{"compound": "Al5WTi6", "space_group": "Cmmm", "method": "vdW-DF2", "near-Fermi-level density of states (DOS, window half-width ≈ 0.4 eV) [states/eV per atom]": 0.840}
{"compound": "FeB", "space_group": "Cmcm", "method": "HSE06", "near-Fermi-level density of states (DOS, window half-width ≈ 0.4 eV) [states/eV per atom]": 0.289, "spin polarization near E_F [%]": -9.41, "max. atomic spin moment m_s [μ_B]": 2.895, "experimental value": "FeB (Pnma): ordered moment 1.1 μB (for Fe, 4 K, magnetisation)"}
{"compound": "Y8CSe3S4", "space_group": "R-3m", "system": "neutral C antisite on the S site (C_S) (site 2 of 2), supercell size: 32 atoms", "method": "r²SCAN+SOC", "near-Fermi-level density of states (DOS, window half-width ≈ 0.4 eV) [states/eV per atom]": 0.308}
{"compound": "Heusler AlCu2Ti", "method": "r2SCAN", "near-Fermi-level density of states (DOS, window half-width ≈ 0.4 eV) [states/eV per atom]": 0.422}
{"compound": "Al2TaTi3C2", "space_group": "P3m1", "method": "r2SCAN", "near-Fermi-level density of states (DOS, window half-width ≈ 0.4 eV) [states/eV per atom]": 0.351}
{"compound": "Ti5ZrC6", "space_group": "P4/mmm", "method": "HSE06", "near-Fermi-level density of states (DOS, window half-width ≈ 0.4 eV) [states/eV per atom]": 0.104}
{"compound": "AuPd3Ca2", "space_group": "R-3m", "system": "neutral C in an interstitial position (C_i), supercell size: 24 atoms", "method": "r2SCAN", "near-Fermi-level density of states (DOS, window half-width ≈ 0.4 eV) [states/eV per atom]": 0.358}
{"compound": "Sn2Au3Yb2", "space_group": "C2/m", "method": "PBEsol", "remark": "doubtful: the average over energy may be far from the value at the Fermi level itself, and can even change the other way", "near-Fermi-level density of states (DOS, window half-width ≈ 0.4 eV) [states/eV per atom]": 3.984}
{"compound": "Ni2V2Ba2AsP3", "space_group": "C2", "method": "SOGGA", "near-Fermi-level density of states (DOS, window half-width ≈ 0.4 eV) [states/eV per atom]": 0.550, "spin polarization near E_F [%]": 32.45, "max. atomic spin moment m_s [μ_B]": 1.015}
{"compound": "Ti4TaAl5", "space_group": "P2/m", "method": "r2SCAN", "near-Fermi-level density of states (DOS, window half-width ≈ 0.4 eV) [states/eV per atom]": 0.714}
{"compound": "Al8TiHf3", "space_group": "R3m", "system": "Zr incorporated on the Hf sublattice (Zr_Hf) (next to 12 Al, 1 Hf and 3 Ti), on 1 of 12 sublattice sites", "method": "PBEsol", "near-Fermi-level density of states (DOS, window half-width ≈ 0.4 eV) [states/eV per atom]": 0.416}
{"compound": "Cu3Ni4Co", "space_group": "P2/m", "system": "neutral Ni vacancy (V_Ni) (next to 4 Co, 2 Cu and 6 Ni), supercell size: 32 atoms", "method": "HSE06", "near-Fermi-level density of states (DOS, window half-width ≈ 0.4 eV) [states/eV per atom]": 0.253, "max. atomic spin moment m_s [μ_B]": 2.126}